At the r2SCAN+D3 level, ZnAl₂O₄ spinel (Fd3̄m) shows a bulk modulus of 217 GPa. Experiment gives it a bulk modulus of 201.7 GPa.
At the revTPSS level, SrFe₂As₂ (I4/mmm) shows an a-axis length of 3.891 Å and a c of 12.193 Å. Measurements on SrFe2As2 (I4/mmm) find a = 3.926, c = 12.375 Å (tetragonal ThCr2Si2 type, powder X-ray diffraction).
According to r2SCANh, rutile MnF₂ (P4₂/mnm) (DFT+U geometry obtained with the r2SCAN functional) has a calculated direct band gap of 4.26 eV. Experiment gives it a band gap of 9.0 eV (rutile).
At the an optimally tuned hybrid with spin-orbit coupling level, Zn₃In₂S₆ (P3m1) (at the r2SCAN+rVV10 geometry) shows a calculated VBM–CBM gap of 1.08 eV. Measurements on Zn3In2S6 (P3m1) find a band gap of 2.8 eV (optical absorption).
According to HSE06, gamma-CuBr (F-43m) (on the r2SCAN structure) (remark: on the structure from r²SCAN) has a high-frequency relative permittivity of 4.26. In the lab, it shows an electronic permittivity of 4.4 (optical dielectric constant).
According to rev-vdW-DF2, trigonal SbI₃ has a volume per atom of 41.1 Å³ per atom. When SbI3 (R-3) is measured, the volume is 42.20 Å³/atom (diffraction).
According to r2SCANh, cubic perovskite KTaO₃ has a rigidity modulus μ of the isotropic aggregate of 139 GPa, a tensile modulus (isotropic) of 344 GPa, an isotropic Poisson's ratio of 0.234, a c11 of 476 GPa, a c12 of 85.9 GPa and a c13 of 85.9 GPa. Experimentally, it has a shear modulus of 124 GPa, a Young's modulus of 316 GPa, a Poisson's ratio of 0.27, a C11 of 393.6 GPa and a C12 of 102.7 GPa (cubic perovskite, single crystal, Brillouin scattering).
According to r2SCAN0, B1 CsF (remark: of the electrons alone, at long wavelengths) has a refractive index n of 1.48 and a refractive index anisotropy (Δn) of 0.000. Measurements on it find a refractive index of 1.48 (emission peak 390 nm).
At the revPBE level, Be4Si2O7(OH)2 (Cmc21) shows a bulk modulus of 77 GPa. As measured, it has a bulk modulus of 70 GPa (bertrandite, single crystal, isothermal, static compression).
According to r2SCAN, CeCoIn₅ (P4/mmm) has a volume per atom of 23.0 Å³ per atom. As measured, it has a volume of 22.80 Å³/atom (diffraction).
At the vdW-DF3-opt2 level, Ba₄Ru₃O₁₀ (Cmce) shows a formation energy from the elements of -2.15 eV per atom.
According to revPBE, Pd2Al (Pnma) has a formation energy from the elements of -0.81 eV per atom.
According to r2SCAN, at 300 K with vibrations, rock-salt HfC (Fm-3m) has a volume per atom of 12.6 Å³ per atom.
According to r2SCAN+rVV10, corrected for spin-orbit coupling, Pb₅Ge₃O₁₁ (P3) has a formation energy from the elements of -1.52 eV per atom.
According to PBE0, bixbyite-type Tm₂S₃ (remark: 4f levels left out) has a calculated VBM–CBM gap of 3.90 eV. In the lab, Tm2S3 (cubic) shows a band gap of 2.43 eV.
According to r2SCAN0, LiSrAl₃N₄ (P1̄) has a volume per atom of 11.3 Å³ per atom.
At the r2SCAN level, cubic La₂O₃ shows an a-axis length of 11.379 Å. When La2O3 (Ia-3) is measured, a = 11.4 Å (C-rare earth (bixbyite), not the stable form).
According to HSE06 with spin-orbit coupling, CsYCdSe₃ (Cmcm) (at the r2SCAN+rVV10 geometry) has a calculated VBM–CBM gap of 3.02 eV. In the lab, it shows an optical gap of 2.54 eV (for light along the 11.1 Å axis, at an unstated temperature, by optical absorption, on a single crystal).
At the r2SCAN, corrected for spin-orbit coupling level, PtCu3 (Pm-3m) shows a formation energy from the elements of -0.15 eV per atom. In experiments on it, the formation enthalpy is -43.19 kJ/mol (powder, direct synthesis calorimetry).
At the r2SCAN+U level, perovskite YbFeO₃ shows a net spin moment of 0.20 μB/atom. Experimentally, it has a saturation moment per atom of 0.009 μB (orthoferrite, in a saturating field, weak ferromagnetic moment of canted antiferromagnet).
At the r2SCAN+D4 level, MnPSe₃ (R3̄) shows a calculated direct band gap of 1.68 eV. Experimentally, it has an optical gap of 2.5 eV.
At the r2SCANh level, TlInP2Se6 (P-1) shows a volume per atom of 28.2 Å³ per atom. As measured, TlInP2Se6 (P-1) has a volume of 26.06 Å³/atom (175 K, diffraction).
At the rev-vdW-DF2 level, Magnéli phase V₅O₉ shows a formation energy from the elements of -2.52 eV per atom. Experimentally, V5O9 (P-1) has a formation enthalpy of -3393 kJ/mol, or -2.512 eV/atom (powder, 298.15 K, combustion calorimetry).
At the r2SCAN+D4 level, CoP2 (P21/c) shows a volume per atom of 12.8 Å³ per atom.